Calculated properties

Task: estimate the PBEsol result for Zn<sub>2</sub>P<sub>2</sub>O<sub>7</sub> (C2/c).
Answer: heat of formation -2.03 eV per atom
When it is measured, the formation enthalpy is -600 kcal/mol (single crystal, 298.15 K).

Task: estimate the r2SCAN result for BeRb<sub>3</sub>KP<sub>2</sub> (R3m) (remark: doubtful).
Answer: harmonic average of the effective mass of holes over crystal directions 2.338 m₀

Task: estimate the PBEsol result for RhAcH<sub>6</sub> (R-3m) ((0001) plane strained biaxially by -1%).
Answer: minimum optical phonon frequency ω<sub>min</sub> at the Γ point (imaginary modes negative) 88.35 cm⁻¹

Task: estimate the HISS result for In<sub>4</sub>LaCa (Imm2).
Answer: theoretical band gap E<sub>g</sub> 0.00 eV

Q: What does r2SCAN give for ordered Ba<sub>0.5</sub>Sr<sub>0.5</sub>AgP (P-3m1)?
A: The cell parameter a is 4.455 Å, the lattice parameter c is 8.623 Å, the mass per unit volume is 5.632 g/cc, the mean nearest-neighbour distance is 2.830 Å, the shortest Ba–X distance (X in the first shell) is 3.416 Å and the longest center-to-vertex distance in the Ba coordination polyhedron is 3.441 Å.

Task: estimate the optB86b-vdW result for PtCo (R-3m) (remark: doubtful: it includes the strain energy of another functional's geometry).
Answer: heat of formation 0.01 eV per atom
Experimentally, PtCo (P4/mmm) has a formation enthalpy of -26.8 kJ/mol, or -0.139 eV/atom (ordered).

Q: What does PBEsol give for ordered Ba<sub>0.5</sub>Sr<sub>0.5</sub>AlGaO<sub>4</sub> (P-3)?
A: The bulk modulus is 101 GPa.

Q: What does PBEsol give for BiLaO<sub>2</sub>Se (P2<sub>1</sub>/m) (+3% strain along the [001] axis, no transverse cell relaxation)?
A: The strain energy is 8.235 meV atom⁻¹ and the stress along the uniaxial loading direction (positive for tension) is 4.121 GPa.

Q: What does r2SCAN give for AlNaCs<sub>2</sub>BrF<sub>5</sub> (I4mm) (remark: doubtful: the cell and its end members may not have kept one structure)?
A: The mixing enthalpy with respect to Fm-3m Cs<sub>2</sub>NaAlF<sub>6</sub> and Fm-3m Cs<sub>2</sub>NaAlBr<sub>6</sub> is 81.09 meV atom⁻¹.

Task: estimate the r2SCAN+D3(BJ)-ATM result for AcLi<sub>2</sub>BSe<sub>4</sub> (I-42m).
Answer: electron effective mass m* 0.40 m₀

Task: estimate the r2SCAN result for Li2ClBr (P-4m2) (at 0.5 GPa) (remark: without LO-TO splitting).
Answer: top zone-centre optical mode 391 cm⁻¹

Task: estimate the HSE12s result for EuSi2 (I4/mmm).
Answer: mean atomic volume 27.2 Å³/atom
In experiments on EuSi2 (P6/mmm), the volume is 21.24 Å³/atom (diffraction).

Q: What does PBEsol+DMFT give for Zn<sub>2</sub>PdHf (P4/mmm)?
A: The maximum dynamically screened moment of a d shell in the paramagnetic state is 0.015 Bohr magnetons, the largest equal-time local magnetic moment of any d shell is 0.753 Bohr magnetons and the quasiparticle mass renormalization is 1.006.

Task: estimate the BEEF-vdW result for CsRb5Au2Br4 (C2/m).
Answer: theoretical band gap E<sub>g</sub> 3.26 eV

Q: What does r2SCAN give for V<sub>2</sub>YLaO<sub>8</sub> (I-4m2) (at p = 9 GPa)?
A: The mean atomic volume is 13.4 Å³/atom.

Q: What does PBEsol give for ordered In<sub>0.8</sub>Ga<sub>0.2</sub>As<sub>0.2</sub>Sb<sub>0.8</sub> (R3m)?
A: The bulk modulus is 46 GPa.

Task: estimate the PBEsol result for Zr2Ir (I4/mmm).
Answer: minimum optical phonon frequency ω<sub>min</sub> at the Γ point (imaginary modes negative) 124.7 cm⁻¹, phonon contribution to the basal-plane electrical resistivity at 300 K 33.04 micro-ohm cm, ρ<sub>c</sub> (phonon-limited, 300 K) 32.15 micro-ohm cm and electron mean free path at 300 K 4.637 nm

Task: estimate the PBEsol result for Ag<sub>2</sub>Cu<sub>3</sub>Sr (P6/mmm).
Answer: ρλ product along [001] 7.922 10⁻¹⁶ Ω m², isotropic Poisson ratio (VRH) 0.326, v<sub>L</sub> (polycrystal) 4.147 km s⁻¹, isotropic aggregate V<sub>S</sub> 2.105 km s⁻¹ and Debye temperature from elastic constants 270.2 K

Task: estimate the rev-vdW-DF2 result for Al<sub>2</sub>PdHf (P4/mmm).
Answer: minimum optical phonon frequency ω<sub>min</sub> at the Γ point (imaginary modes negative) 107.6 cm⁻¹

Q: What does HSE06 give for Sn<sub>2</sub>AlMgBa (I-4m2)?
A: The bulk modulus is 42 GPa.

Q: What does HSE06 give for Ga<sub>3</sub>NAs<sub>2</sub> (P3m1)?
A: The density of states within about 0.2 eV of the Fermi energy is 0.066 states/eV per atom.

Q: What does MACE-MPA-0 (machine-learned potential) give for AgSiF6 (P-1)?
A: The minimum optical phonon frequency ω<sub>min</sub> at the Γ point (imaginary modes negative) is 76.98 cm⁻¹.

Task: estimate the r2SCAN+rVV10 result for CrTiNa<sub>2</sub>Te<sub>4</sub> (P2/m).
Answer: magnetization M 0.50 μB/atom

Task: estimate the HSE06 result for Al<sub>4</sub>NAs<sub>2</sub>P (I-4).
Answer: theoretical band gap E<sub>g</sub> 1.57 eV